Ti4RhAu7 (C2/m)
functional: HISS
DOS within ~0.4 eV of E_F: 0.345 states/eV per atom
near-E_F spin polarization: 11.78 %
largest local magnetic moment (spin contribution): 1.383 μ_B
mixing enthalpy with respect to Cmmm TiRh2 and Cmmm TiAu2: 30.36 meV/atom

GaAl3Sb3As (Pmm2)
functional: DFT (r2SCAN)
atomic volume: 27.6 Å^3/atom

RbLi2BiBr3Cl3 (P1)
functional: DFT (r2SCAN)
maximum zone-centre vibrational frequency of the computational cell: 277.8 cm⁻¹
mixing enthalpy with respect to R-3 RbLi2BiCl6 and R-3 RbLi2BiBr6: -0.826 meV/atom

Ca2YZn3 (P4/mmm)
functional: revTPSS
remark: doubtful: it includes the strain energy of another functional's geometry
enthalpy of formation: -0.22 eV/atom

Ba2ErPO6 (Fm-3m)
functional: hybrid DFT (HSE06)
remark: doubtful: the run may have ended in a false, metastable or unconverged electronic or spin state
calculated VBM–CBM gap: 0.00 eV

FrCsRb2Pt2H4 (No. 38)
functional: DFT-PBEsol
enthalpy of formation: -0.26 eV/atom

BeGeP2 (I-42d)
functional: optPBE-vdW
atomic volume: 18.0 Å^3/atom

Hg2Cd3S4Se (No. 160)
functional: DFT (r2SCAN)
calculated VBM–CBM gap: 0.26 eV

TiNbVBi (No. 139), +0.5% biaxial strain in the (100) plane
functional: DFT-PBEsol
atomic volume: 17.8 Å^3/atom

BaCaIr2Ge6 (Amm2), at 12 GPa
functional: DFT (LDA)
atomic volume: 17.8 Å^3/atom

ZnCuAg4 (No. 12)
functional: DFT-PBEsol
enthalpy of formation: 0.01 eV/atom

Mg2CdZn2Se5 (No. 119)
functional: PET-OMAD-S (machine-learned potential)
incompressibility: 53 GPa

RuGe (No. 166)
functional: TM
remark: doubtful: it includes the strain energy of another functional's geometry
enthalpy of formation: 0.14 eV/atom

CsMgBiBr6 (No. 149)
functional: DFT-PBEsol
remark: without LO-TO splitting
highest-frequency Γ mode without LO–TO splitting: 241 cm⁻¹

Ag2HgSnS3Se (No. 8), -1% uniaxial strain along [010]
functional: BEEF-vdW
E(ε) − E(0): 0.326 meV/atom
uniaxial stress (+ tensile, − compressive): -0.371 GPa

RbBrF2 (No. 166), on the lattice of KBrF2
functional: revTPSS
remark: doubtful: a control may not isolate what it is meant to, or may not be quite as described
calculated VBM–CBM gap: 3.25 eV

SrCd5 (No. 191)
functional: SOGGA11
remark: doubtful: it relaxed to a cell whose proportions differ from the given one's by over 8%
incompressibility: 27 GPa

chalcopyrite CuInTe2
functional: PBEsol+D3
atomic volume: 28.5 Å^3/atom
measured: volume 29.33 Å³/atom (diffraction)

HfTaZn (No. 69)
functional: optB88-vdW
calculated VBM–CBM gap: 0.00 eV

ZnSiSb2 (I-42d)
functional: DFT (r2SCAN)
directional harmonic mean hole mass ⟨1/m_h*⟩⁻¹: 0.124 m_e

ZnSiN2 (No. 160), at 15 GPa
functional: rev-vdW-DF2
calculated smallest valence-to-conduction band gap at the same k-point: 1.019 eV

c-BN, -1.2% uniaxial strain along [001]
functional: HSE06+BSE
BSE refractive index at 589 nm: 2.251
measured: unstrained BN (cubic (zincblende), F-43m): refractive index 2.117 (at 589 nm, 300 K)

MgGeZn2S4 (No. 25)
functional: DFT (r2SCAN)
remark: doubtful
average electron effective mass: 0.44 m_e

LaGe2 (No. 166)
functional: DFT (r2SCAN)
atomic volume: 25.3 Å^3/atom

WHfO4 (No. 44)
functional: optB86b-vdW
remark: doubtful: it includes the strain energy of another functional's geometry
enthalpy of formation: -2.43 eV/atom

NaLiIn2Se4 (No. 82)
functional: PBEsol+D3
calculated smallest valence-to-conduction band gap at the same k-point: 1.524 eV

InScO3 (No. 74)
functional: DFT (r2SCAN)
average electron effective mass: 0.35 m_e

CaC2-type BaO2
functional: hybrid DFT (HSE06)
calculated VBM–CBM gap: 3.82 eV

ZrTiFeAl3 (No. 160)
functional: DFT-PBEsol
ρ_calc: 4.917 g/cm^3
average nearest-neighbour interatomic distance: 2.647 Å
mean nearest-neighbour (NN) distance of zirconium for a coordination number of 16: 3.018 Å
mean nearest-neighbour (NN) distance of titanium for a coordination number of 16: 3.017 Å

YPdGe2 (R-3m)
functional: DFT-PBEsol
atomic volume: 18.7 Å^3/atom

YAu2Ge2 (I4/mmm), on the lattice of YPd2Ge2
functional: hybrid DFT (HSE06)
calculated VBM–CBM gap: 0.00 eV

Ba2Cu2CoO2S2 (No. 139)
functional: DFT-PBEsol
atomic volume: 16.4 Å^3/atom